Calculations on C₆H₄BClF₃AsO₂ (C2/c) with LDA yield a calculated E_g (direct) of 2.886 eV. Calculations on TeO2 (Ima2) (+4.5% shear strain between [001] and [100]) with HSE06 yield a calculated E_g (direct) of 4.036 eV. In experiments on unstrained TeO2 (alpha-TeO2 (paratellurite), P41212), the smallest direct gap is 3.79 eV (powder, diffuse reflectance spectroscopy). Calculations on ordered Ga₀.₇₅Al₀.₂₅Se₀.₆₂₅S₀.₃₇₅ (P3m1) (3 GPa) with evGW0@r²SCAN yield a calculated E_g (direct) of 2.829 eV. Calculations on ordered Cs₀.₅K₀.₅InF₃ (R3) (+2.4% (10-10) biaxial strain, out-of-plane dimension fixed) with LDA yield a calculated E_g (direct) of 3.399 eV. Calculations on HfPbS₃ (R3c) with sX-LDA yield a calculated E_g (direct) of 1.638 eV. With r2SCAN, we obtain for HgRbCO₃F (P-6m2) (cell parameters taken from RbCdCO₃F) (remark: doubtful) a calculated E_g (direct) of 0.898 eV. With HSE06@PBE, we obtain for Hf₂SnCa₃O₉ (P4/mmm) (1.5 GPa) a calculated E_g (direct) of 5.271 eV. With rVV10, we obtain for COS (R3m) (2 GPa) a calculated E_g (direct) of 4.287 eV. With HSE12s, we obtain for WY₆O₁₂ (R-3) (uniaxial strain ε = +1% along [0001]) a calculated E_g (direct) of 4.887 eV. Calculations on Ti₄MgCaO₁₀ (Amm2) with HSE06 yield a calculated E_g (direct) of 4.699 eV and a hole effective mass m_h* harmonically averaged over directions of 2.107 mₑ. With HSE06, we obtain for Al₂Sc₂YN₅ (C2/m) ((001)-plane biaxial strain: +0.5%) a calculated E_g (direct) of 2.256 eV. With HSE12s, we obtain for TaCs₃Se₃Te (Cmc2₁) a calculated E_g (direct) of 2.815 eV.